chalcopyrite AgInTe2, at 1.5 gigapascals by rMS-RPBEl => mean atomic volume 33.1 Å3/atom [measured: AgInTe2 (I-42d) at ambient pressure: volume = 33.02 Å³/atom (diffraction)]
In5As4Sb (space group R3m), at 1 GPa by DFT-HSE06 => mean atomic volume 29.3 Å3/atom
AgIrLa2 (space group #123) by MACE-MPA-0 (machine-learned potential) => mean atomic volume 25.0 Å3/atom
Nb4Pt (space group #87) by r²SCAN+SOC => mean atomic volume 17.4 Å3/atom
LaRuZn (space group #187) by optB88-vdW => mean atomic volume 22.2 Å3/atom
Co3TaZn2 (space group #123) by PET-OMat-S (machine-learned potential) => mean atomic volume 12.8 Å3/atom
P3Y2Zr (space group #139), (001) biaxial strain, ε = -0.5% by DFT-PBEsol => mean atomic volume 20.2 Å3/atom
half-Heusler MgPtSb by DFT-HSE06 => mean atomic volume 20.6 Å3/atom
ordered AlAs0.4P0.6 (space group #160) by DFT (LDA) => mean atomic volume 20.9 Å3/atom
CdCsF6Y (space group #149) by PET-MAD-S 1.6 (machine-learned potential) => mean atomic volume 21.7 Å3/atom
SrPbBr2Cl2 (space group P-4m2) by MS1 => mean atomic volume 32.1 Å3/atom
zinc-blende ZnSe (space group F-43m) by DFT-PBEsol => mean atomic volume 22.4 Å3/atom [measured: volume = 22.55 Å³/atom (diffraction)]
ScTe (space group P63/mmc), +0.8% biaxial strain in the (0001) plane by DFT-r2SCAN => mean atomic volume 25.6 Å3/atom [measured: unstrained ScTe (P63/mmc): volume = 24.71 Å³/atom (293 K, diffraction)]
L12 MnNi3 by PET-OMat-S (machine-learned potential) => mean atomic volume 11.2 Å3/atom [measured: volume = 11.60 Å³/atom (diffraction)]
C49 HfSi2 (space group Cmcm) by DFT-r2SCAN => mean atomic volume 16.2 Å3/atom [measured: volume = 16.23 Å³/atom (diffraction)]
In5N3As2 (space group R-3m) by DFT-HSE06 => mean atomic volume 16.3 Å3/atom
AgBa2Br6Na (space group #146), at 2 gigapascals by r²SCAN+D3(BJ)-ATM (remark: doubtful) => mean atomic volume 29.6 Å3/atom
NbTaV3 (space group #8), at 9 gigapascals by DFT-r2SCAN => mean atomic volume 14.6 Å3/atom
AgNi2Sn (space group #194) by PET-OMat-S (machine-learned potential) => mean atomic volume 15.6 Å3/atom
S6TaZr2 (space group #164) by HSE06+D3(BJ) => mean atomic volume 20.1 Å3/atom
AuHfMoZr (space group #99) by optB86b-vdW => mean atomic volume 18.8 Å3/atom
TaMo3 (space group P4/mmm) by TM => mean atomic volume 16.1 Å3/atom
MoNNb (space group #129), (001) biaxial strain, ε = -2% by MACE-MPA-0 (machine-learned potential) => mean atomic volume 12.2 Å3/atom
Cl6PbRbSb (space group #149), at 0.5 gigapascals by PBEsol+D3 => mean atomic volume 31.8 Å3/atom